Calculated properties

## h-ScN (P63/mmc)
PBEsol results
V/N: 13.2 Å³/atom
lab value: ScN (Fm-3m): volume = 10.94 Å³/atom (diffraction)

## AlInPSb (Pmm2), uniaxial strain ∥ [001]: -2%
PBEsol results
V/N: 26.8 Å³/atom

## CuFe5Se6 (P-3m1), uniaxial strain ∥ [11-20]: -3%
PBEsol results
remark: doubtful
V/N: 14.8 Å³/atom

## BiLaO3 (R3c), uniaxial strain ∥ [0001]: +1%
PBEsol results
V/N: 16.7 Å³/atom

## AlGaNd2O6 (R-3), under 15 GPa
PET-OMat-S (machine-learned potential) results
V/N: 10.6 Å³/atom

## Pt8GeSi7 (Cm)
optB88-vdW results
V/N: 15.8 Å³/atom

## β-LiPb (Pm-3m)
PBE+D3(BJ) results
V/N: 21.6 Å³/atom
lab value: volume = 21.84 Å³/atom (diffraction)

## Sn4C3Ge (P3m1), -2.4% biaxial strain in the (11-20) plane
rev-vdW-DF2 results
V/N: 18.5 Å³/atom